Simulation summary

When Al2O3 (R-3c) is measured, a = 4.759 Å (sapphire, single crystal). α-Al<sub>2</sub>O<sub>3</sub> was studied in HSEsol, where its unit-cell parameter a equals 4.729 Å and its lattice parameter c equals 12.906 Å. Experimentally, K2AgVS4 (Fddd) has a = 5.807, b = 12.939, c = 22.296 Å (diffraction, on the paper's own axes). K<sub>2</sub>AgVS<sub>4</sub> (Fddd) was studied in optB86b-vdW, where its unit-cell parameter a equals 5.751 Å, its unit-cell edge length b equals 12.776 Å and its lattice parameter c equals 21.965 Å. Within vdW-DF3-opt2, BaV<sub>2</sub>O<sub>6</sub>·H<sub>2</sub>O (P2<sub>1</sub>2<sub>1</sub>2<sub>1</sub>) is found to have a unit-cell parameter a of 7.357 Å, a unit-cell edge length b of 8.981 Å and a lattice parameter c of 9.744 Å. When AlN (P63mc) is measured, a = 3.112 Å (wurtzite). Within r2SCAN meta-GGA, wurtzite AlN (P63mc) is found to have a unit-cell parameter a of 3.107 Å and a lattice parameter c of 4.978 Å. Experiment gives MgTiO3 (R-3) a = 5.055, c = 13.894 Å (ilmenite-type rhombohedral, powder XRD). geikielite (MgTiO<sub>3</sub>) (R-3) was studied in BEEF-vdW, where its unit-cell parameter a equals 5.112 Å and its lattice parameter c equals 14.090 Å. In the lab, HfO2 (P21/c) shows a = 5.117, b = 5.175, c = 5.291 Å (on the paper's own axes). Within r2SCAN meta-GGA, monoclinic HfO<sub>2</sub> is found to have a unit-cell parameter a of 5.114 Å, a unit-cell edge length b of 5.181 Å, a lattice parameter c of 5.296 Å and a beta of 99.49 deg. When Fe3P (I-4) is measured, a = 9.11, c = 4.46 Å (Fe3P type). Fe<sub>3</sub>P (I-4) was studied in r2SCAN meta-GGA, where its unit-cell parameter a equals 9.109 Å and its lattice parameter c equals 4.372 Å. As measured, MgWO4 (P2/c) has a = 4.689, b = 5.675, c = 4.928 Å (wolframite, powder x-ray diffraction, on the paper's own axes). wolframite-type MgWO<sub>4</sub> (P2/c) was studied in GGA-PBE, where its unit-cell parameter a equals 4.737 Å, its unit-cell edge length b equals 5.757 Å, its lattice parameter c equals 4.974 Å and its beta equals 90.66 deg.